DFT results

* Ti<sub>6</sub>In<sub>2</sub>N (P4/mmm, tetragonal), tin incorporated on the titanium sublattice (14-fold site), 8.33% Sn: HSE06 mean density of states in a window of roughly ±0.4 eV centred on E<sub>F</sub> 0.740 states/eV per atom
* Hf3Zr2S5Se5 (P3m1), neutral S-on-Se antisite (site 1 of 5), 45-atom cell, from the pure elements: LDA (remark: doubtful: it includes the strain energy of another functional's geometry) E<sub>form</sub> -0.53 eV
* Tl2PdClBr3 (Amm2), neutral Br vacancy (site 2 of 2), 28-atom cell: MGGAC calculated widest gap in the density of states around E<sub>F</sub> 0.963 eV, calculated gap between the highest occupied and lowest unoccupied levels 0.868 eV
* CuBi (Pmma, orthorhombic), sheet, 1 layer: BEEF-vdW mean density of states in a window of roughly ±0.2 eV centred on E<sub>F</sub> 0.280 states/eV per atom
* YTa<sub>7</sub>Se<sub>4</sub> (C2/m, monoclinic), close pair: rev-vdW-DF2 (remark: doubtful: it includes the strain energy of another functional's geometry) pair interaction energy (negative = attractive) -0.234 eV
* bridgmanite (magnesium metasilicate), hydrogen incorporated on the oxygen sublattice (4-fold site), 1 in 24: r2SCAN calculated widest gap in the density of states around E<sub>F</sub> 4.602 eV, calculated gap between the highest occupied and lowest unoccupied levels 1.240 eV [experimental value: undoped MgSiO3 (enstatite, Pbca): band gap 8.8 eV (300 K, normal-incidence specular reflectance)]
* NbMo3Ir6Co6 (Imm2): PET-OMat-S (machine-learned potential) bulk modulus B 267 GPa
* InSiTe<sub>3</sub> (P-31m, trigonal), calcium incorporated on the indium sublattice, 1 in 6: GAM (remark: doubtful: it includes the strain energy of another functional's geometry) substitutional energy -1.55 eV
* cubic CaSiO3 perovskite (Pm-3m), Ti substituting for Ca, 1 in 8: mBEEF substitutional energy 3.68 eV
* TlAsS2 (P-1): rev-vdW-DF2 hole effective mass (harmonic mean over directions) 0.489 m_0
* Ba2ZrGeO6 (Fm-3m), neutral Cu interstitial, 40-atom cell: PBE0-1/3 (remark: doubtful) total spin magnetic moment of the cell 0.000 μ_B, highest spin magnetic moment among all atomic sites 0.000 μ_B
* Rb<sub>2</sub>VCl<sub>3</sub>F (Immm, orthorhombic), (100) slab, 6.3 Å film: r2SCAN (remark: not the ground state) surface energy per unit area 0.36 J/m^2
* palmierite-type Ba<sub>3</sub>Nb<sub>2</sub>O<sub>8</sub> (R-3m, rhombohedral), tantalum incorporated on the niobium sublattice, 1 in 4: rVV10 (remark: doubtful: it includes the strain energy of another functional's geometry) substitutional energy -0.89 eV
* AgSn (P6<sub>3</sub>/mmc, hexagonal): r2SCAN lattice parameter along the a axis 4.382 angstrom, c 5.573 angstrom, calculated density 8.120 g/cm3, mean nearest-neighbor separation 2.837 angstrom, average nearest-neighbor distance around Ag (CN = 8) 2.863 angstrom
* Fe<sub>4</sub>Co<sub>2</sub>PdNi (P4mm, tetragonal), ruthenium incorporated on the cobalt sublattice (13-fold site), 12.5% Ru: PBEsol mean density of states in a window of roughly ±0.4 eV centred on E<sub>F</sub> 1.026 states/eV per atom, spin polarization ratio near the Fermi energy -50.41 %, total spin magnetic moment of the cell 59.55 μ_B, highest spin magnetic moment among all atomic sites 2.814 μ_B
* HgS (mercury sulfide) (P4<sub>2</sub>/mnm, tetragonal), (100) slab, 14.3 Å film: HSEsol+SOC calculated lowest direct bandgap 1.017 eV [experimental value: bulk HgS (P3221): band gap 2.0 eV]
* SnFBr (P2<sub>1</sub>/m, monoclinic), sheet, 3 layers: rVV10 E<sub>vac</sub> − E<sub>CBM</sub> 2.58 eV
* Mg3Y3IrPt2 (P-62m), (10-10) surface, 18.9 Å film: HISS (remark: doubtful: it includes the strain energy of another functional's geometry) surface energy per unit area 1.22 J/m^2
* Ni<sub>3</sub>Si (trinickel silicide) (I4/mmm, tetragonal), (100) slab, 5.2 Å film: LDA electron work function 4.92 eV
* MgLaCuZn (F-43m, cubic), (110) slab, 4.9 Å film: HISS (remark: doubtful: it includes the strain energy of another functional's geometry) surface energy per unit area 0.93 J/m^2
* Ni<sub>3</sub>In (P6<sub>3</sub>/mmc, hexagonal), zirconium incorporated on the indium sublattice, 1 in 6: PET-OMat-S (machine-learned potential) substitutional energy -1.55 eV
* ordered Ba<sub>0.5</sub>Sr<sub>1.5</sub>Zn (C2/m, monoclinic): PBEsol average volume per atom 39.6 Å³ per atom
* PtAg<sub>3</sub> (Pm-3m, cubic): HISS mean density of states in a window of roughly ±0.4 eV centred on E<sub>F</sub> 0.214 states/eV per atom
* Ag<sub>2</sub>Zn<sub>2</sub>TeO<sub>6</sub> (C2/m, monoclinic), (010) slab, 9.2 Å film: r²SCAN+D3(BJ) E<sub>vac</sub> − E<sub>CBM</sub> 4.02 eV
* PdTe (palladium monotelluride) (R-3m, rhombohedral): mBEEF mean density of states in a window of roughly ±0.4 eV centred on E<sub>F</sub> 0.484 states/eV per atom
* PtAu<sub>4</sub>Ag (Cmc2<sub>1</sub>, orthorhombic), neutral silver vacancy defect, 36-atom cell: HSE06 mean density of states in a window of roughly ±0.4 eV centred on E<sub>F</sub> 0.282 states/eV per atom
* Fe<sub>6</sub>CoGe (P4/mmm, tetragonal), gallium incorporated on the cobalt sublattice, 1 in 4: PBEsol substitutional energy -0.57 eV
* Sr<sub>9</sub>Al<sub>8</sub>SnSi<sub>18</sub> (C2/m, monoclinic), far pair: MACE-MPA-0 (machine-learned potential) pair interaction energy (negative = attractive) 0.052 eV
* Zr<sub>2</sub>MoRh (Fm-3m, cubic), neutral molybdenum-on-rhodium antisite, 32-atom cell, from the pure elements: PBEsol E<sub>form</sub> 2.10 eV
* Ba<sub>3</sub>SiS<sub>2</sub>O<sub>3</sub> (R3m, rhombohedral): r²SCAN+D3(BJ) (remark: doubtful: the cell and its end members may not have kept one structure) energy relative to the composition-weighted average of Ba<sub>3</sub>SiO<sub>5</sub> and Ba<sub>3</sub>SiS<sub>5</sub> in their P-43m forms 0.047 meV atom⁻¹
* Pb<sub>2</sub>CdSeTe<sub>2</sub> (Imm2, orthorhombic), (100) slab, 8.7 Å film: PBEsol E<sub>vac</sub> − E<sub>CBM</sub> 4.33 eV
* La<sub>5</sub>PSe<sub>4</sub> (I4/mmm, tetragonal), (110) slab, 9.0 Å film: MS1 electron work function 2.31 eV